Calculated properties

r²SCAN run on Lu₂Re₃Si₅ [P4/mnc] finished: bulk modulus = 183 GPa
r2SCAN+rVV10 run on AuAlSe₂ [P4₂/m], (100) facet finished: IP = 6.1 eV
r²SCAN run on La2O [R-3m], (0001) surface finished: workfunction = 3.4 eV
HSE run on La₈Ti₈Sb₇PO₄₈ [P312] finished: cell volume per atom = 13 Å3/atom
r2SCAN+U run on V₃O₅ [P1̄] finished: bulk modulus = 211 GPa [expt.: V3O5 (phase not stated): bulk modulus 269 GPa (single crystal, isothermal, linear P-V fit to 5.5 GPa, static compression)]
r²SCAN run on V₂Mo₁₃ [P1̄], (12̄1) facet finished: surface formation energy = 3.0 J m-2
r2SCAN+U run on Zr2MoO6 [P-1] finished: cell volume per atom = 11 Å3/atom
HSE06 with spin-orbit coupling where it matters, at 300 K run on La₂ZnPdO₆ [R3̄] finished: conduction-band DOS effective mass from HSE06 = 2.27 m_e
r²SCAN run on ThSiS [I4/mmm], NM calculation finished: cell volume per atom = 22 Å3/atom
r²SCAN run on BaAg₃Ga₂ [Cmcm] finished: shear modulus = 21 GPa, Young's modulus of elasticity = 57 GPa
r2SCAN+rVV10 run on ordered BaSe₀.₅S₀.₅ [R3̄m], (101̄4) facet finished: surface formation energy = 0.5 J m-2
BEEF-vdW run on MgPd₃ [I4/mmm] finished: cell volume per atom = 16 Å3/atom
the RPA on the rivals' mixture (on r2SCAN's orbitals) run on BaMgO₂ [P3₁21] finished: energy relative to the competing phase assemblage in the random-phase approximation = 66 meV/atom
r2SCAN+rVV10 run on Cd2SnGeP4 [I-4] finished: formation energy = -0.2 eV atom⁻¹
r2SCAN+rVV10 run on rocksalt ErBi finished: cell volume per atom = 30 Å3/atom [expt.: volume 29.59 Å³/atom (diffraction)]
r2SCANh run on Sr₁₆MnGe₁₅O₄₈ [Fm3̄m] finished: cell volume per atom = 11 Å3/atom